{"formula": "Cu₂CdSnSSe₃", "sg": "Cm", "case": "uniaxial strain ∥ [010]: +1%", "xc": "r²SCAN", "cell volume per atom [Å^3/atom]": 23.7}
{"formula": "BaPdGe₃", "sg": "Fmm2", "xc": "r²SCAN", "cell volume per atom [Å^3/atom]": 21.8}
{"formula": "GaAl₂BP₄", "sg": "Pmm2", "case": "pressure: 4.5 GPa", "xc": "MS0", "cell volume per atom [Å^3/atom]": 17.3}
{"formula": "IrAg₂CuAl₄", "sg": "P3m1", "case": "uniaxial strain ∥ [112̄0]: -1.6%", "xc": "HSE", "cell volume per atom [Å^3/atom]": 15.7}
{"formula": "CaAl₂C₂", "sg": "P3̄m1", "case": "pressure: 4 GPa", "xc": "PET-OMat-S+D3(BJ) (machine-learned potential)", "cell volume per atom [Å^3/atom]": 12.4}
{"formula": "HfPd₅", "sg": "Cmmm", "xc": "HSE", "cell volume per atom [Å^3/atom]": 15.6}
{"formula": "AgCuGa₂SeSTe₂", "sg": "P1", "xc": "GGA-PBEsol", "cell volume per atom [Å^3/atom]": 24.5}
{"formula": "Zr3Co6AlIn2", "sg": "Immm", "xc": "r²SCAN", "cell volume per atom [Å^3/atom]": 14.8}
{"formula": "ordered W₀.₅Mo₀.₅Pt", "sg": "Cmmm", "xc": "PET-OMAD-S (machine-learned potential)", "cell volume per atom [Å^3/atom]": 15.0}
{"formula": "TiF", "sg": "R3̄m", "case": "under biaxial strain of -2% in the (0001) plane", "xc": "HSE06+D3(BJ)", "cell volume per atom [Å^3/atom]": 12.1}
{"formula": "Al₂SSe₂", "sg": "I4₁md", "xc": "rev-vdW-DF2", "cell volume per atom [Å^3/atom]": 27.0}
{"formula": "C15 SrPd₂", "xc": "LDA", "cell volume per atom [Å^3/atom]": 18.9, "observed": "volume 19.97 Å³/atom (diffraction)"}
{"formula": "RhSbSe", "sg": "P2₁3", "xc": "r²SCAN", "cell volume per atom [Å^3/atom]": 20.1}
{"formula": "Pt₂AgS₃", "sg": "P3̄m1", "xc": "HSE", "cell volume per atom [Å^3/atom]": 19.0}
{"formula": "Nb₈AgPd₃", "sg": "C2/m", "xc": "r²SCAN", "cell volume per atom [Å^3/atom]": 17.0}
{"formula": "AlB2-type WB₂", "sg": "P6/mmm", "xc": "PET-MAD-S 1.6 (machine-learned potential)", "cell volume per atom [Å^3/atom]": 8.7, "observed": "volume 8.03 Å³/atom (diffraction)"}
{"formula": "NbOsSb", "sg": "F4̄3m", "xc": "HSE", "cell volume per atom [Å^3/atom]": 19.5}
{"formula": "Nb₂C", "sg": "Pnnm", "xc": "r2SCAN+D3(BJ)+SOC", "cell volume per atom [Å^3/atom]": 13.8}
{"formula": "WRu3Si2", "sg": "P4/mmm", "xc": "GGA-PBEsol", "cell volume per atom [Å^3/atom]": 13.0}
{"formula": "1T-HfTe₂", "case": "pressure: 0.5 GPa", "xc": "LDA", "cell volume per atom [Å^3/atom]": 27.2}
{"formula": "TiTaMoAl", "sg": "F4̄3m", "xc": "EAM (force field)", "cell volume per atom [Å^3/atom]": 17.5}
{"formula": "Ga₄Al₃PAs₆", "sg": "R3m", "case": "uniaxial strain ∥ [0001]: -1.5%", "xc": "SevenNet-0 (machine-learned potential)", "cell volume per atom [Å^3/atom]": 23.0}
{"formula": "Y3Co2Ga", "sg": "P4/mmm", "xc": "HSE", "cell volume per atom [Å^3/atom]": 21.5}
{"formula": "YNbO₄", "sg": "P2/c", "xc": "r²SCAN", "cell volume per atom [Å^3/atom]": 12.2, "observed": "YNbO4 (C2/c): volume 12.22 Å³/atom (diffraction)"}
{"formula": "ordered SnSe₀.₆Te₀.₄", "sg": "Immm", "xc": "GGA-PBEsol", "cell volume per atom [Å^3/atom]": 28.2}
{"formula": "Cs₂HfCl₄Br₂", "sg": "I4/mmm", "xc": "r2SCAN+rVV10", "cell volume per atom [Å^3/atom]": 31.8}
{"formula": "Ag₂In", "sg": "C2/c", "xc": "SOGGA11", "cell volume per atom [Å^3/atom]": 20.3}
{"formula": "Ag2HgSiSSe3", "sg": "Cm", "xc": "r²SCAN", "cell volume per atom [Å^3/atom]": 24.8}
{"formula": "BaSrHf₂O₆", "sg": "R3", "case": "pressure: 5 GPa", "xc": "optB88-vdW", "cell volume per atom [Å^3/atom]": 14.9}
{"formula": "ZnGaNO", "sg": "Pmc2₁", "xc": "vdW-DF-cx", "cell volume per atom [Å^3/atom]": 11.9}
{"formula": "GaSb3STe5", "sg": "R3m", "xc": "r2SCAN+rVV10", "cell volume per atom [Å^3/atom]": 29.7}
{"formula": "Li2SiS3", "sg": "Cmc21", "case": "at 8 GPa", "xc": "WC", "cell volume per atom [Å^3/atom]": 16.8}